Calculated properties

rigid-ion Morse (force field) gives Ba2SnTiO6 [P4/mmm, No. 123] (+1% uniaxial strain along [100]) an energy relative to the unstrained cell of 0.719 meV/atom and a uniaxial stress, positive in tension of 1.700 GPa.

DFT-PBEsol gives NaCl-type indium monoselenide a bulk modulus of 60 GPa. In experiments on InSe (Fm-3m), the bulk modulus is 51.2 GPa (rock-salt, high-pressure phase, extrapolated to zero pressure, powder XRD).

DFT (LDA) predicts that TaNbP2 [Imm2, No. 44] (remark: without LO-TO splitting) has a highest zone-center phonon frequency of 411 cm⁻¹.

MACE-MPA-0 (machine-learned potential) gives TiRh3 [Pm-3m] a longitudinal speed of sound in a polycrystal of 6.036 km/s, a transverse speed of sound in a polycrystal of 3.320 km/s and an elastic Debye temperature of 452.7 K. Measurements on TiRh3 (Pm-3m) find a Debye temperature of 526 K (calorimetric).

DFT (r2SCAN) gives fluorite hafnium dihydride [Fm-3m, No. 225] a volume of 8.7 Å³ per atom. Experiment gives HfH2 (I4/mmm) a volume of 8.77 Å³/atom (diffraction).

Stillinger-Weber (force field) predicts that 10H-ZnS [P63mc] (+0.8% biaxial strain in the (10-10) plane) has a volume of 19.9 Å³ per atom. As measured, unstrained ZnS (10-layer polytype, P63mc) has a volume of 19.76 Å³/atom (diffraction).

DFT (r2SCAN) gives rock-salt AgCl [Fm-3m] (started as P21/m) an energy relative to the rocksalt structure of -0.02 meV/atom.

HSE06@PBE predicts that Cd4SiS6 [Cc, No. 9] has a calculated smallest direct gap of 2.519 eV. In the lab, it shows a band gap of 2.75 eV (monoclinic).

revPBE predicts that GaB2As3 [Imm2, No. 44] (+1% biaxial strain in the (001) plane, other dimensions held) has a mean electron effective mass of 0.29 electron masses.

DFT-PBEsol gives a 2D sheet of cadmium chloride a mean distance to the nearest neighbour of 2.631 Å, a height between the outermost atoms of 2.876 Å, a lattice constant a of 3.815 Å and a mean distance from the Cl site to its 3 nearest neighbours of 2.631 Å.

DFT-PBE gives Sc2AlN3 [R3, No. 146] a lowest optical phonon at the zone centre (negative if imaginary) of 165.1 cm⁻¹, a mean electronic relative permittivity of 6.489, a long-wavelength refractive index (mean over directions) of 2.547 and a birefringence (extraordinary less ordinary index) of 0.121.

SCAN predicts that Hf3C2 [P63/mmc] (remark: doubtful: it includes the strain energy of another functional's geometry) has a formation energy of -0.84 eV per atom.

rigid-ion Morse (force field) gives Mg3ZnO4 [P4/mmm] (-4.5% uniaxial strain along [001]) a volume of 9.2 Å³ per atom.

rSCAN gives ZrTiN2 [P4/mmm, No. 123] (remark: doubtful: it includes the strain energy of another functional's geometry) a formation energy of -1.92 eV per atom.

PET-OMat-S (machine-learned potential) gives α-bismuth (-0.5% biaxial strain in the (0001) plane) (remark: without LO-TO splitting) a highest zone-center phonon frequency of 94 cm⁻¹. Experimentally, unstrained Bi (rhombohedral, R-3m) has a highest zone-centre phonon of 90 cm⁻¹ (single crystal, 300 K, Raman scattering).

DFT-PBE predicts that CrNbC2 [P-6m2, No. 187] has a formation energy of -0.05 eV per atom.